Calculated properties

According to optB86b-vdW, barium hydride (space group Pnma) has a V/N of 18.0 Å³ per atom. As measured, it has a volume of 18.54 Å³/atom (diffraction).
At the DD-r2SCANH with spin-orbit coupling level, BaCuTeF (space group P4/nmm) (on the r2SCAN structure) shows a calculated electronic band gap of 2.07 eV. Experimentally, it has a band gap of 2.3 eV (P4/nmm, 298 K, bulk).